Calculated properties

| formula | space group | case | theory | remark | result | measured |
|---|---|---|---|---|---|---|
| PbSnTe2 | R3m, no. 160 | +2.4% uniaxial strain along [1-100] | DFT-PBEsol | - | total energy per atom referenced to zero strain 2.248 meV per atom; σ_uniaxial (tensile > 0) 0.918 GPa | - |
| Ag2TiSeTe2 | Cmc2_1, no. 36 | - | hybrid DFT (HSE06) | - | cell volume per atom 29.7 Å³/atom | - |
| HfZrTiO6 | P3m1, no. 156 | - | r2SCAN+D3(BJ) | - | computed electronic band gap 2.56 eV | - |
| D022 WNi3 | - | - | DFT-PBEsol | doubtful | bare c-axis plasma frequency ωp,c 2.610 eV | - |
| ordered TaW0.5Mo0.5N2 | Pmm2, no. 25 | - | hybrid DFT (HSE06) | doubtful: it includes the strain energy of another functional's geometry | formation energy per atom -0.70 eV atom⁻¹ | - |
| Au2Ag2Al | I4/mmm, no. 139 | on the lattice of Pd2Ag2Al | DFT-PBEsol | - | phonon-limited basal-plane resistivity at 300 K 3.691 uOhm cm; phonon contribution to the c-axis resistivity at 300 K 4.696 uOhm cm; total EPC strength λ 0.219; average distance an electron travels between collisions at 300 K 25.64 nm | - |
| ordered Cs1.5Li1.5P | R-3m, no. 166 | - | r2SCAN+D3(BJ)-ATM | - | electron effective mass 0.25 m0 | - |
| KNaLi2Se2 | P4mm | - | DFT (LDA) | - | electron effective mass 0.25 m0 | - |
| Rb2LuScS4 | P-3m1 | - | HISS | - | computed electronic band gap 3.48 eV | - |
| Rb3AuC4N4 | R3c | - | DFT (r2SCAN) | - | highest Γ-point phonon frequency of the simulation cell 2141 cm-1 | - |
| ScBiS3 | R3c | +1.6% uniaxial strain along [1-100] | PET-OMAD-S (machine-learned potential) | - | cell volume per atom 23.5 Å³/atom | - |
| hexagonal MnCoGe | P63/mmc | +3% uniaxial strain along [11-20] | HSE03 | - | wavenumber of the lowest-lying optical phonon at the Brillouin zone centre (negative if imaginary) 53.71 cm-1 | - |
| ZnYAl4 | P-3m1, no. 164 | on the lattice of MgYAl4 | hybrid DFT (HSE06) | - | computed electronic band gap 0.00 eV | - |
| Co3In2B2 | Cmmm | - | HSEsol | - | computed electronic band gap 0.00 eV | - |
| ZrPb2 | P2_1/m, no. 11 | - | DFT-PBEsol | - | unit-cell edge length a 4.275 Å; cell parameter along the b axis 4.343 Å; c-axis lattice parameter 8.245 Å; density ρ 11.35 g/cm3; mean nearest-neighbour (NN) spacing 3.067 Å; average distance from Zr to its 12 nearest neighbors 3.311 Å | - |
| PbSi3CGe3 | Pmm2, no. 25 | - | vdW-DF3-opt2 | - | electronic density of states near the Fermi level (within about 0.2 eV) 0.027 states/eV per atom | - |
| ordered MgSn0.5Ge0.5As2 | I-4, no. 82 | - | DFT (r2SCAN) | - | wavenumber of the lowest-lying optical phonon at the Brillouin zone centre (negative if imaginary) 71.82 cm-1 | - |
| Ag2CdSiSeTe3 | Cm | -3.6% biaxial strain in the (100) plane | PET-OMat-S (machine-learned potential) | - | cell volume per atom 29.6 Å³/atom | - |
| MgPb3SnS5 | R3m | - | rev-vdW-DF2 | doubtful: it includes the strain energy of another functional's geometry | formation energy per atom -0.81 eV atom⁻¹ | - |
| TiZnNi6 | Cmmm, no. 65 | - | DFT-PBEsol | - | electronic density of states near the Fermi level (within about 0.2 eV) 1.231 states/eV per atom; shear modulus (VRH average) 79.38 GPa; polycrystalline Young's modulus (Hill) 210.9 GPa; Poisson's ratio from the Hill-averaged bulk and shear moduli 0.329; aggregate compressional wave velocity VP 5.986 km/s; isotropic aggregate VS 3.024 km/s | - |
| KAgZnSeS | P-1 | - | PBEsol+D3(BJ) | - | computed minimum direct energy gap 1.577 eV | - |
| TiTaNbIr | F-43m, no. 216 | -1.5% biaxial strain in the (001) plane, other dimensions held | hybrid DFT (HSE06) | without LO-TO splitting | highest optical phonon frequency at Γ 273 cm-1 | - |
| Heusler MnCo2Si | Fm-3m, no. 225 | +4.5% biaxial strain in the (110) plane | DFT (r2SCAN) | - | net spin moment 1.26 μ_B/atom | unstrained MnCo2Si (L2_1 Heusler, Fm-3m): saturation moment per atom 1.242 μB (5 K, SQUID magnetometry) |
| InVO4 | F-43m, no. 216 | - | PET-OMat-S+D3(BJ) (machine-learned potential) | - | cell volume per atom 27.2 Å³/atom | InVO4 (Cmcm): volume 13.53 Å³/atom (diffraction) |